{"compound": "n = 3 Ruddlesden–Popper Sr4Ti3O10", "system": "+1% equibiaxial strain in (001), other strain components zero", "method": "r2SCAN+D3(BJ)", "wavenumber of the lowest-lying optical phonon at the Brillouin zone centre (negative if imaginary) [cm^-1]": -85.06, "direction-averaged optical dielectric constant": 5.091, "zero-frequency electronic refractive index (directional average)": 2.256, "Δn (ne − no)": -0.032, "lab value": "unstrained Sr4Ti3O10 (I4/mmm): electronic permittivity 4.7 (powder, infrared reflectivity fit)"}
{"compound": "K6Au4BrCl", "space_group": "I4/mmm", "method": "HSE06", "wavenumber of the lowest-lying optical phonon at the Brillouin zone centre (negative if imaginary) [cm^-1]": 18.90}
{"compound": "Ga7AlSb8", "space_group": "R3m", "method": "PET-OMAD-S (machine-learned potential)", "wavenumber of the lowest-lying optical phonon at the Brillouin zone centre (negative if imaginary) [cm^-1]": 22.10, "orientation-averaged phonon thermal conductivity at 300 K [W m⁻¹ K⁻¹]": 21.97, "basal-plane (⊥ c) lattice thermal conductivity at T = 300 K [W m⁻¹ K⁻¹]": 23.27, "κph ∥ c at 300 K [W m⁻¹ K⁻¹]": 19.37, "average lattice thermal conductivity of the isotopically pure crystal at 300 K [W m⁻¹ K⁻¹]": 22.38}
{"compound": "hexagonal SiSn", "space_group": "No. 187", "method": "PET-OMAD-S (machine-learned potential)", "wavenumber of the lowest-lying optical phonon at the Brillouin zone centre (negative if imaginary) [cm^-1]": 45.21, "orientation-averaged phonon thermal conductivity at 300 K [W m⁻¹ K⁻¹]": 33.52, "basal-plane (⊥ c) lattice thermal conductivity at T = 300 K [W m⁻¹ K⁻¹]": 35.33, "κph ∥ c at 300 K [W m⁻¹ K⁻¹]": 29.91, "average lattice thermal conductivity of the isotopically pure crystal at 300 K [W m⁻¹ K⁻¹]": 37.91}